First-principles data

crystal	symmetry	case	observed	functional	result
MgAl4SiP6	I2_12_12_1	-	-	r2SCAN	largest eigenvalue of κ_lat (r2SCAN, phonon BTE, T = 300 K) 46.97 W m-1 K-1
Fe3Pd	Fm-3m	(110) surface	-	r2SCAN	surface formation energy 2.01 J/m2
Y2Bi2O7	P2_1	-	-	Boltzmann equation in r2SCAN	relative coherence contribution to the lattice thermal conductivity at 300 K (BTE, r2SCAN) 58.83 %; lattice thermal conductivity anisotropy ratio κ_max/κ_min at 300 K (BTE, r2SCAN) 1.26; lattice thermal conductivity along the least conductive direction at 300 K (BTE, r2SCAN) 0.92 W m-1 K-1; ⟨Γ/ω⟩ (phonon BTE, r2SCAN, 300 K) 4.41 %; isotropic average of the lattice thermal conductivity tensor at 300 K (Boltzmann transport, r2SCAN meta-GGA) 1.04 W m-1 K-1
BaMg2Si2O7	Cmcm	-	-	r2SCAN	ΔH_f -3.14 eV atom⁻¹
Zn2VN3	Imm2	-	-	r2SCAN	V/N 11.4 Å^3/atom
cubic Th3P4-type Ti3N4	-	-	Ti3N4 (phase not stated): optical gap = 0.93 eV	r2SCAN	calculated E_g 0.51 eV
ThRu4Sb12	Im-3	-	-	r2SCAN	magnetization M 0.00 μ_B/atom
LiVO3	C2/c	-	-	a fit to the RPA's screening (on r2SCAN's bands)	inverse range of the dielectric screening 1.29 Å⁻¹
Ag2HgCl4	Cmmm	-	-	r2SCAN+rVV10	G-modulus 9 GPa; Young's modulus 25 GPa
LiVS2	P6_3/mmc	-	LiVS2 (P-3m1): volume = 15.19 Å³/atom (diffraction)	r2SCAN+rVV10	V/N 14.9 Å^3/atom
PdCu6Zn	Fm-3m	spin-orbit: if heavy	-	r2SCAN	r2SCAN square-wire resistivity ρ (w = 8 nm, T = 300 K, any SOC correction included) 19.6 micro-ohm cm
Nb4Sn	Cmmm	-	-	r2SCAN	logarithmic average phonon frequency ω_log in r2SCAN 12.7 meV; intrinsic London penetration depth calculated with r²SCAN 106 nm; ξ_0 (clean limit) 11 nm; superconducting gap variation over the Fermi surface (r2SCAN) 58 %; λ⟨ω²⟩ (r2SCAN) 304 meV²